Calculated properties

Compound, Symmetry, System, Functional, Remark, Atomic volume [Å³/atom], measured
InAgC4N4, P-43m, -, r²SCAN, -, 26.2, -
Zn2Ti, P-62m, -, GGA-PBEsol, -, 14.5, Zn2Ti (P63/mmc): volume 15.19 Å³/atom (diffraction)
TiBiCuS4, Imma, -, r²SCAN, -, 20.9, -
K2LiAs, R3m, -, GGA-PBEsol, doubtful: two programs disagree under PBEsol, 29.1, -
CuCa5, P4/mmm, -, GGA-PBEsol, -, 33.4, -
CdSiN2, I-42d, -, vdW-DF2, -, 12.7, -
SnAg2BaS2Te2, C2, -, HSE, -, 30.5, -
SnIn2BaO6, R3, -, SevenNet-l3i5 (machine-learned potential), -, 14.8, -
ordered In0.4Al0.6N, R-3m, -, r²SCAN, -, 10.0, -
CsSbTe2, R-3m, -, r²SCAN, -, 39.9, -
A15 Ta3Au, Pm-3n, -1% biaxial strain in the (001) plane, r²SCAN, -, 17.4, unstrained Ta3Au (Pm-3n): volume 17.78 Å³/atom (diffraction)
ilmenite-type NbNaO3, R-3, biaxially strained by +1% in the (0001) plane, vdW-DF2, -, 13.7, unstrained NbNaO3 (R-3): volume 12.83 Å³/atom (diffraction)